Within GGA-PBEsol, rhombohedral ordered Cd<sub>0.4</sub>Zn<sub>0.6</sub>Te [R3m] is found to have a calculated minimum direct band gap of 0.772 eV. Experiment gives Cd0.4Zn0.6Te (alloy, zinc blende, F-43m) an optical gap of 1.7 eV (film, direct; thermally evaporated, annealed at 400 C in Ar, UV-VIS-NIR spectroscopy).
Within GGA-PBEsol, Y4MgZn [P4/mmm] is found to have a lowest zone-center optical phonon frequency (negative if imaginary) of 68.77 cm^-1.
trigonal ordered Sn<sub>0.125</sub>Ge<sub>0.25</sub>Si<sub>0.625</sub> [P3m1] was studied in GFN1-xTB (tight binding), where its lowest zone-center optical phonon frequency (negative if imaginary) equals 36.27 cm^-1.
tetragonal CdGeN<sub>2</sub> [I-42d] was studied in r²SCAN, where its atomic volume equals 13.1 Å3/atom.
Within GGA-PBEsol, tetragonal Cs<sub>2</sub>TeICl<sub>5</sub> [I4mm] is found to have an atomic volume of 34.1 Å3/atom.
D019 WCo<sub>3</sub> [P6<sub>3</sub>/mmc] (uniaxially strained by -3% along [0001]) was studied in HSEsol (remark: doubtful), where its atomic volume equals 11.0 Å3/atom. In the lab, unstrained WCo3 (P63/mmc) shows a volume of 11.69 Å³/atom (diffraction).
rhombohedral gallium bismuth arsenide (Ga<sub>4</sub>Bi<sub>3</sub>As) [R3m] was studied in r²SCAN, where its atomic volume equals 29.7 Å3/atom.
Within HSE, tetragonal Sr<sub>2</sub>Zn<sub>2</sub>BiSbF<sub>2</sub> [P4mm] is found to have an atomic volume of 22.6 Å3/atom.
Within DD-RSH-CAM, tetragonal calcium cadmium fluoride (CaCdF<sub>4</sub>) [P4/mmm] is found to have a calculated band gap E<sub>g</sub> of 9.82 eV.
Within LDA, Hf4ZrN4 [I4/m] is found to have a calculated band gap E<sub>g</sub> of 0.00 eV.
Within PET-MAD-S 1.6 (machine-learned potential), trigonal magnesium cadmium zinc selenide (MgCd<sub>2</sub>Zn<sub>3</sub>Se<sub>6</sub>) [P3m1] is found to have a C44 of 17.26 GPa, a Poisson's ratio (Hill) of 0.327, a longitudinal sound velocity v<sub>l</sub> (polycrystalline) of 3.998 km s⁻¹, a polycrystalline shear wave velocity of 2.025 km s⁻¹ and a Debye temperature derived from elastic moduli of 230.2 K.
orthorhombic barium titanium oxide (BaTiO<sub>3</sub>) [C222<sub>1</sub>] was studied in GGA-PBEsol, where its orientationally averaged electronic relative permittivity ε<sub>r</sub>,∞ equals 5.822 and its isotropically averaged refractive index n(λ → ∞) equals 2.413. When BaTiO3 (P4mm) is measured, the electronic permittivity is 5.76 (approximate, square of visible refractive index 2.4) and the refractive index is 2.4 (average index).
monoclinic gold tin bismuth antimonide (Au<sub>3</sub>Sn<sub>6</sub>BiSb<sub>2</sub>) [C2/m] was studied in vdW-DF3-opt2, where its density of states N(E) averaged over approximately E<sub>F</sub> ± 0.4 eV equals 0.477 states/eV per atom.
Within r²SCAN, tetragonal CsIF [I4/mmm] is found to have an atomic volume of 34.5 Å3/atom.
Within HSE, monoclinic magnesium niobium oxide (MgNb<sub>2</sub>O<sub>6</sub>) [C2/m] (at the lattice parameters of MgV<sub>2</sub>O<sub>6</sub>) is found to have a calculated minimum direct band gap of 5.756 eV. In the lab, unstrained MgNb2O6 (Pbcn) shows an optical gap of 4.2 eV (single crystal, 15 K, optical absorption edge).
tetragonal LiSr<sub>2</sub>NS [P4/mmm] was studied in HSE (remark: doubtful: it includes the strain energy of another functional's geometry), where its heat of formation equals -1.16 eV per atom.